Calculated properties

Calculations on BaIn₂SnO₆ (R3) with r2SCAN yield a min. optical phonon freq. at Γ (imag. as negative) of 95.95 1/cm, an orientationally averaged electronic relative permittivity εr,∞ of 4.314 and a n∞ (orientational average) of 2.077.
When unstrained BAs (F-43m) is measured, the volume is 13.63 Å³/atom (diffraction). With r2SCAN, we obtain for cubic boron arsenide (under uniaxial strain of +1% in the [001] direction) a V/N of 14 Å3/atom.